First-principles data

Ca3SrTa2O9 (#176) / DFT (r2SCAN) / formation enthalpy -3.29 eV/atom
ordered Ti1.5Hf0.5Cu (#123), lattice parameters set to Sc3HfCu2 values / hybrid DFT (HSE06) / total magnetic moment per atom 0.28 μB/atom
In3B2As4Sb (#160), lattice parameters set to Ga3B2As4Sb values / DFT (r2SCAN) / N(E) within ~0.2 eV of EF 0.112 states/eV per atom
YScCu2Ga2 (#164) / DFT-PBEsol / K0 98 GPa
Sr2In (I4/mmm) / DFT-PBEsol / N(E) within ~0.2 eV of EF 0.795 states/eV per atom / average Fermi velocity 4.554 10⁵ m/s / GH 12.83 GPa / isotropic Young's modulus in the Voigt–Reuss–Hill (VRH) scheme 31.84 GPa / c11 37.25 GPa / c12 14.69 GPa
AlBAs2 (#115) / PET-MAD-S 1.6 (machine-learned potential) / softest optical mode frequency at q = 0 (negative if unstable) 91.12 cm-1
MoP2 (C2/m), at 9 GPa / hybrid DFT (HSE06) / computed band-gap energy 0.00 eV [measured: MoP2 (orthorhombic Cmc21) at ambient pressure: band gap 0 eV (metallic, no gap)]
L12 TiZn3 / DFT-PBEsol / N(E) within ~0.2 eV of EF 0.773 states/eV per atom / average Fermi velocity 3.680 10⁵ m/s / GH 51.40 GPa / isotropic Young's modulus in the Voigt–Reuss–Hill (VRH) scheme 134.6 GPa / c11 148.4 GPa / c12 102.4 GPa
CdSiP2 chalcopyrite / DFT (r2SCAN) / GH 43.02 GPa / isotropic Young's modulus in the Voigt–Reuss–Hill (VRH) scheme 110.2 GPa / c11 128.2 GPa / c12 59.22 GPa / c13 67.46 GPa / c33 110.6 GPa
chalcopyrite AgInS2 (#122) / DFT-PBEsol / ρ_calc 4.994 g cm⁻³ / average distance from each atom to its closest neighbor 2.485 Å / a 5.801 Å / lattice constant c 11.34 Å / average distance d_avg from Ag to the 4 nearest atoms 2.508 Å [measured: density 5 g/cm³ (chalcopyrite, X-ray), a = 5.828, c = 11.19 Å (chalcopyrite, L.T., 298 K)]
MnP-type WP (#62) / DFT-PBEsol / λep 0.432 / electronic mean free path at T = 300 K 4.899 nm [measured: electron–phonon coupling constant 0.453 (single crystal, by McMillan's formula, McMillan formula)]
MgSc2Pt2 (#71) / DFT (r2SCAN) / intrinsic resistivity at 300 K 33.2 micro-ohm cm
Pb2MgSnTe4 (R-3m) / MACE-MPA-0 (machine-learned potential) / GH 20.46 GPa / isotropic Young's modulus in the Voigt–Reuss–Hill (VRH) scheme 52.35 GPa / c11 62.73 GPa / c12 23.99 GPa / c13 30.22 GPa / c33 61.89 GPa
TaVPt2 (#123) / r2SCAN+SOC / average volume per atom 15.0 Å^3/atom
cubic LaFeO3 (#221) / rVV10+U / total magnetic moment per atom 0.99 μB/atom [measured: LaFeO3 (orthorhombic perovskite, Pnma): saturation moment per atom 0.0088 μB (single crystal, in a saturating field, weak ferromagnetic moment of canted antiferromagnet)]
Nb5Ni (#65), at 10 GPa / DFT-PBEsol / average volume per atom 15.6 Å^3/atom [measured: Nb5Ni (Fd-3m) at ambient pressure: volume 16.44 Å³/atom (diffraction)]
hexagonal Co3N, (11-20) plane strained biaxially by -1.5% / DFT-PBEsol / N(E) within ~0.2 eV of EF 1.200 states/eV per atom / spin polarisation in the vicinity of the Fermi level -40.27 % / maximum atom-resolved spin moment 0.817 Bohr magnetons / energy difference ΔE with respect to the unstrained lattice 5.113 meV atom⁻¹ / ⟨σ∥⟩ (tension positive) -6.063 GPa
Mg6SSe5 (#12) / r2SCANh / computed band-gap energy 3.12 eV
Ag2CuSbTe4 (#121) / hybrid DFT (HSE06) / average volume per atom 31.6 Å^3/atom
chalcopyrite AgInTe2 / optB88-vdW / average volume per atom 35.0 Å^3/atom [measured: volume 33.02 Å³/atom (diffraction)]
BiGaF6 (#148), (11-20) plane strained biaxially by +0.5% / DFT (LDA) / average volume per atom 13.4 Å^3/atom
ordered Sn0.1Si0.3Ge0.6 (#8), at 2 GPa / PET-OMat-S (machine-learned potential) (remark: without LO-TO splitting) / maximum zone-center phonon frequency (no LO-TO splitting) 395 cm-1
NbV2SiC4 (#156) / hybrid DFT (HSE06) / N(E) within ~0.2 eV of EF 0.414 states/eV per atom
Mo5Si (Cmmm) / PET-OMat-S (machine-learned potential) / highest Gamma-point phonon wavenumber of the calculated cell 287.8 cm-1